Simulation summary

| crystal | symmetry | system | measured | theory | remark | result |
|---|---|---|---|---|---|---|
| rhombohedral Al2NP | R3m | (11-20) slab, d_slab = 5.2 Å | - | PET-OMat-S+D3(BJ) (machine-learned potential) | - | surface formation energy 1.08 J m-2 |
| trigonal PtS2 (platinum disulfide) | P-3m1 | two-dimensional crystal, 4 layers thick | - | PET-OMat-S+D3(BJ) (machine-learned potential) | - | energy of cleavage 0.64 J m-2 |
| fully lithiated graphite (LiC6) | - | (10-10) slab, d_slab = 7.5 Å | - | DFT-PBE | - | nearest-neighbor distance averaged over all atoms 1.489 Å; extent of the slab's atomic coordinates along the surface normal 6.129 Å; separation of the closest pair of atoms 1.298 Å |
| tetragonal BeLiAs | P4/nmm | (1 0 0) slab, d_slab = 11.3 Å | - | DFT-PBE | - | ionisation energy 4.18 eV |
| tetragonal PtCo4Fe5 | P4/mmm | - | - | DFT-PBEsol | - | unit-cell parameter a 2.752 Å; c lattice constant 15.11 Å |
| InAl3C3 | P-6m2 | - | - | DFT (LDA) | doubtful: it includes the strain energy of another functional's geometry | E_form 0.33 eV/atom |
| 4H-silicon carbide | - | - | SiC (cubic, F-43m): smallest direct gap 6.0 eV (300 K) | HSE06@PBE | - | calculated E_g^dir 4.407 eV |
| tetragonal RbTaO3 (rubidium tantalate) | P4mm | - | RbTaO3 (C2/m): volume 16.53 Å³/atom (diffraction) | DFT-PBE | - | V/N 17.1 Å3/atom |
| CuAu-ordered Ga2SbAs | - | Ge substitutional on As (GeAs), 1 out of 8 | - | DFT-PBEsol | - | unit-cell parameter a 4.159 Å; c lattice constant 5.907 Å; doped-site bond distance d_avg, averaged over the 4 nearest neighbours 2.450 Å; ΔV_atom/V_atom -0.172 % |
| perovskite magnesium metagermanate | - | - | MgGeO3 (Pbca): optical gap 5.68 eV (polycrystal, 295 K, diffuse reflectance) | HSE06@PBE | - | calculated electronic band gap 4.60 eV |
| BiVO4 | P4/nbm | - | - | DFT-PBEsol | - | m_h* (harmonic average over directions) 0.426 m_e; modulus of rigidity (Hill average) 47.90 GPa; Young's modulus (Voigt–Reuss–Hill average) 128.4 GPa; elastic stiffness coefficient c11 180.7 GPa; elastic stiffness coefficient c12 92.89 GPa; elastic stiffness coefficient c13 112.4 GPa |
| vacancy-ordered double perovskite cesium hexachlorostannate | - | (1 1 1) slab, d_slab = 12.4 Å | - | revTPSS | - | E_vac − E_CBM 3.73 eV |
| Pt3SeS5 | - | sheet | - | DFT-PBEsol | doubtful | ionisation energy 6.33 eV |
| akimotoite (magnesium metasilicate) | R-3 | (10-11) slab, d_slab = 11.7 Å | - | PBE+D3(BJ) | - | ionisation energy 5.50 eV |
| matlockite-type BaFI | P4/nmm | Te substituting for I, 1 in 8 | - | HSE06@PBE | - | calculated largest spacing between adjacent energy levels near the Fermi level 3.063 eV; calculated energy separation between the highest filled and lowest empty states 1.121 eV; total magnetization of the cell 1 Bohr magnetons; maximum spin magnetic moment on a single atom 0.331 Bohr magnetons |
| monoclinic Al6P3As2Sb | C2 | - | - | SevenNet-0 (machine-learned potential) | - | bulk modulus B_0 79 GPa |